Calculated properties

Crystal  Space group  Functional  Result  expt.
Fe8Ge2Si9  P4/mmm  r2SCAN+rVV10, harmonic  lowest zone-center optical phonon frequency from r2SCAN (imaginary modes shown as negative) 29 cm^-1; ω_max(Γ) (r2SCAN, no LO-TO splitting) 523 cm^-1; DFT (r2SCAN) frequency of the lowest-lying period-doubling lattice mode (imaginary taken as negative) 11 cm^-1; frequency of the most unstable phonon mode from r2SCAN (negative, or 0 if all modes are stable) 0 cm^-1; max. phonon freq. (r2SCAN) 524 cm^-1; mean vibrational frequency from the r²SCAN functional 296 cm^-1  -
NiAs-type MgTe  P63/mmc  r2SCAN+rVV10, harmonic  lowest zone-center optical phonon frequency from r2SCAN (imaginary modes shown as negative) 95 cm^-1; ω_max(Γ) (r2SCAN, no LO-TO splitting) 311 cm^-1; DFT (r2SCAN) frequency of the lowest-lying period-doubling lattice mode (imaginary taken as negative) 53 cm^-1; frequency of the most unstable phonon mode from r2SCAN (negative, or 0 if all modes are stable) 0 cm^-1; max. phonon freq. (r2SCAN) 311 cm^-1; mean vibrational frequency from the r²SCAN functional 140 cm^-1  -
PbBr2  Fm-3m  r2SCAN, harmonic  lowest zone-center optical phonon frequency from r2SCAN (imaginary modes shown as negative) 45 cm^-1; ω_max(Γ) (r2SCAN, no LO-TO splitting) 115 cm^-1; DFT (r2SCAN) frequency of the lowest-lying period-doubling lattice mode (imaginary taken as negative) -11 cm^-1; frequency of the most unstable phonon mode from r2SCAN (negative, or 0 if all modes are stable) -11 cm^-1; max. phonon freq. (r2SCAN) 133 cm^-1  -
TiFe  Pm-3m  r2SCAN, harmonic  lowest zone-center optical phonon frequency from r2SCAN (imaginary modes shown as negative) 259 cm^-1; ω_max(Γ) (r2SCAN, no LO-TO splitting) 259 cm^-1; DFT (r2SCAN) frequency of the lowest-lying period-doubling lattice mode (imaginary taken as negative) 167 cm^-1; frequency of the most unstable phonon mode from r2SCAN (negative, or 0 if all modes are stable) 0 cm^-1; max. phonon freq. (r2SCAN) 401 cm^-1; mean vibrational frequency from the r²SCAN functional 249 cm^-1  -
PbBiOF3  P4/nmm  r2SCAN, harmonic  lowest zone-center optical phonon frequency from r2SCAN (imaginary modes shown as negative) 32 cm^-1; ω_max(Γ) (r2SCAN, no LO-TO splitting) 483 cm^-1; DFT (r2SCAN) frequency of the lowest-lying period-doubling lattice mode (imaginary taken as negative) 19 cm^-1; frequency of the most unstable phonon mode from r2SCAN (negative, or 0 if all modes are stable) 0 cm^-1; max. phonon freq. (r2SCAN) 496 cm^-1; mean vibrational frequency from the r²SCAN functional 180 cm^-1  -
Sc10Ti13N27  C2/m  r2SCAN, harmonic  lowest zone-center optical phonon frequency from r2SCAN (imaginary modes shown as negative) -70 cm^-1; ω_max(Γ) (r2SCAN, no LO-TO splitting) 711 cm^-1; DFT (r2SCAN) frequency of the lowest-lying period-doubling lattice mode (imaginary taken as negative) -113 cm^-1; frequency of the most unstable phonon mode from r2SCAN (negative, or 0 if all modes are stable) -113 cm^-1; max. phonon freq. (r2SCAN) 726 cm^-1  -
ZnCO3·5H2O  P-1  r2SCAN+rVV10, harmonic  lowest zone-center optical phonon frequency from r2SCAN (imaginary modes shown as negative) 54 cm^-1; ω_max(Γ) (r2SCAN, no LO-TO splitting) 3702 cm^-1; DFT (r2SCAN) frequency of the lowest-lying period-doubling lattice mode (imaginary taken as negative) 35 cm^-1; frequency of the most unstable phonon mode from r2SCAN (negative, or 0 if all modes are stable) 0 cm^-1; max. phonon freq. (r2SCAN) 3703 cm^-1; mean vibrational frequency from the r²SCAN functional 1076 cm^-1  -
LiAlH4  P21/c  r2SCAN, harmonic  lowest zone-center optical phonon frequency from r2SCAN (imaginary modes shown as negative) 197 cm^-1; ω_max(Γ) (r2SCAN, no LO-TO splitting) 1836 cm^-1; DFT (r2SCAN) frequency of the lowest-lying period-doubling lattice mode (imaginary taken as negative) 114 cm^-1; frequency of the most unstable phonon mode from r2SCAN (negative, or 0 if all modes are stable) 0 cm^-1; max. phonon freq. (r2SCAN) 1836 cm^-1; mean vibrational frequency from the r²SCAN functional 828 cm^-1  LiAlH4 (alpha, monoclinic, P21/c): highest zone-centre phonon = 1829 cm⁻¹ (powder, 300 K, Raman spectroscopy)
CsIn2  Pm-3m  r2SCAN, harmonic  lowest zone-center optical phonon frequency from r2SCAN (imaginary modes shown as negative) 18 cm^-1; ω_max(Γ) (r2SCAN, no LO-TO splitting) 162 cm^-1; DFT (r2SCAN) frequency of the lowest-lying period-doubling lattice mode (imaginary taken as negative) -9 cm^-1; frequency of the most unstable phonon mode from r2SCAN (negative, or 0 if all modes are stable) -9 cm^-1; max. phonon freq. (r2SCAN) 162 cm^-1  -
Co8NiPd  P4/m  r2SCAN, harmonic  lowest zone-center optical phonon frequency from r2SCAN (imaginary modes shown as negative) 113 cm^-1; ω_max(Γ) (r2SCAN, no LO-TO splitting) 282 cm^-1; DFT (r2SCAN) frequency of the lowest-lying period-doubling lattice mode (imaginary taken as negative) 63 cm^-1; frequency of the most unstable phonon mode from r2SCAN (negative, or 0 if all modes are stable) 0 cm^-1; max. phonon freq. (r2SCAN) 290 cm^-1; mean vibrational frequency from the r²SCAN functional 193 cm^-1  -
Ni4AlSi3  P-6m2  r2SCAN, harmonic  lowest zone-center optical phonon frequency from r2SCAN (imaginary modes shown as negative) 67 cm^-1; ω_max(Γ) (r2SCAN, no LO-TO splitting) 408 cm^-1; DFT (r2SCAN) frequency of the lowest-lying period-doubling lattice mode (imaginary taken as negative) 13 cm^-1; frequency of the most unstable phonon mode from r2SCAN (negative, or 0 if all modes are stable) 0 cm^-1; max. phonon freq. (r2SCAN) 436 cm^-1; mean vibrational frequency from the r²SCAN functional 246 cm^-1  -
BeF2  I41/a  r2SCAN, harmonic  lowest zone-center optical phonon frequency from r2SCAN (imaginary modes shown as negative) 35 cm^-1; ω_max(Γ) (r2SCAN, no LO-TO splitting) 925 cm^-1; DFT (r2SCAN) frequency of the lowest-lying period-doubling lattice mode (imaginary taken as negative) 39 cm^-1; frequency of the most unstable phonon mode from r2SCAN (negative, or 0 if all modes are stable) 0 cm^-1; max. phonon freq. (r2SCAN) 980 cm^-1; mean vibrational frequency from the r²SCAN functional 463 cm^-1  -